When interstitial Be in Ti4GeSi3 (space group P21/m) is calculated with DFT (r2SCAN), the binding energy of a single interstitial Be atom is -1.92 eV, the lattice volume expansion due to a single beryllium interstitial is 8.0 Å^3 and the M_tot(host cell + one Be atom) − M_tot(host cell) is 0.00 Bohr magnetons.

When P_i in rhombohedral AsSSc2 (space group R-3m, #166) is calculated with DFT (r2SCAN) (remark: with one S atom pushed out of its site), the lattice volume expansion due to a single phosphorus interstitial is 36.9 Å^3.

We ran DFT (r2SCAN) on Pt15Sc16GeO56 (space group R-3m) and found that its E_form is -2.2 eV atom⁻¹.

When the (001) facet of tetragonal AlFe2Pt3 (space group P4/mmm, #123) is calculated with DFT (r2SCAN), the E_surf is 2.1 J/m².

We ran r²SCAN+rVV10 on tetragonal BaLa2O5Zn (space group I4/mcm, #140) and found that its shear modulus is 61 GPa and its Young's modulus E is 158 GPa.

We ran hybrid DFT (HSE06) on zinc-blende GeC (space group F-43m) and found that its HSE06 hole complexity factor is 3.4, its smallest principal hole effective mass (HSE06) is 0.57 mₑ, its maximum effective mass of holes over all directions with the HSE06 hybrid functional is 0.57 mₑ, its minimum vertical separation between the two highest valence bands near the VBM (HSE06) is 0.00 eV, its assured valence-band Fermi surface complexity factor Nv*K* from HSE06 is 3.4 and its assured HSE06 hole DOS effective mass is 1.28 mₑ.

When In6ReO12 (space group R-3) is calculated with hybrid DFT (HSE06), the volume per atom is 12 Å³ per atom.

When monoclinic CuLaSeTe (space group P2_1/c, #14) is calculated with DD-r²SCANH with spin-orbit coupling, the DD-r²SCANH direct–fundamental gap difference Eg,dir − Eg is 0.00 eV.

We ran DFT (r2SCAN) on tetragonal As2LaNi (space group I-4m2, #119) and found that its volume per atom is 20 Å³ per atom.

We ran DFT (r2SCAN) on PdSn (space group Pnma) and found that its volume per atom is 19 Å³ per atom. In experiments on PdSn (Pnma), the volume is 18.74 Å³/atom (diffraction).

We ran r²SCAN, against HSE06's band edges on Bi_Si in orthorhombic zinc silicate (space group Pbca, #61) and found that its donor energy level below the bottom of the conduction band is 2.65 eV, its acceptor level above the VBM is 2.70 eV and its depth of the deepest CTL from the closest band edge is 2.00 eV.

We ran DFT (r2SCAN) on cubic CaO12Pd3V4 (space group Im-3, #204) and found that its volume per atom is 10 Å³ per atom. As measured, it has a volume of 10.14 Å³/atom (300 K, diffraction).

We ran DFT (PBEsol) on tetragonal Hf3Sb (space group I-4, #82) and found that its mass per unit volume is 12.60 g/cc, its E_hull (compound itself excluded from the hull) is -40 meV per atom and its density of states at the Fermi level is 0.63 per eV per atom. As measured, Hf3Sb (I-4) has a density of 12.37 g/cm³ (Fe3P type, X-ray density, X-ray powder diffraction).

We ran a hydrogen-like model (on r²SCAN's band mass) on Cu_i in monoclinic AsBe2P3Sn2 (space group C2, #5) (remark: a hydrogen-like estimate) and found that its donor energy level below the bottom of the conduction band is 0.03 eV and its depth of the deepest CTL from the closest band edge is 0.03 eV.

When the (21-30) facet of hexagonal HfZr (space group P-6m2, #187) is calculated with DFT (r2SCAN), the E_surf is 1.9 J/m².

We ran DFT (r2SCAN) on fcc gallium and found that its E_form is 0.1 eV atom⁻¹.

When triclinic F48FeIn8P7 (space group P1, #1) is calculated with PBE0, the E_form is -2.6 eV atom⁻¹.

When Se on W's site in 2H-WSe2 (space group P63/mmc) is calculated with the study of a defect in HSE06 (with r²SCAN+rVV10's lattice and size correction), the defect acceptor charge transition level (CTL) relative to EV from the HSE06 hybrid functional is 0.89 eV and the depth of the deepest CTL from the closest band edge (HSE06 hybrid functional) is 0.63 eV.

When the (110) facet of cubic Ag2InPr (space group Fm-3m, #225) is calculated with the study of adsorption in BEEF-vdW (on RPBE's structures), the Bayesian error estimate σ for the adsorption energy of oxygen (BEEF-vdW) is 0.23 eV, the σ(E_ads) of OOH from the BEEF-vdW ensemble is 0.27 eV and the standard deviation of E_ads(O) − E_ads(OOH) over the BEEF-vdW ensemble is 0.20 eV.

We ran hybrid DFT (HSE06) on Sr2LaTa3O11 (space group Immm) and found that its calculated smallest direct gap is 4.67 eV.

We ran DFT (r2SCAN) on Na3GdI6 (space group C2) and found that its volume per atom is 40 Å³ per atom.

We ran DFT (r2SCAN) on the (01-12) surface of Tb2FeCo3 (space group R-3m) and found that its workfunction is 3.2 eV.

We ran DFT (r2SCAN) on tetragonal O6Sr2TeZn (space group I4/m, #87) and found that its weighted surface energy γ̄ (Wulff shape) is 1.12 J/m², its fractional area of the dominant set of symmetry-equivalent faces on the Wulff polyhedron is 59 %, its Wulff shape flatness is 1, its Wulff shape elongation is 1, its sphericity of the equilibrium crystal shape is 0.94 and its ΔEf (5 nm particle) is -2.118 eV atom⁻¹.

When the (40-1) surface of PdSiS3 (space group C2/m) is calculated with r²SCAN+rVV10, the E_surf is 0.2 J/m².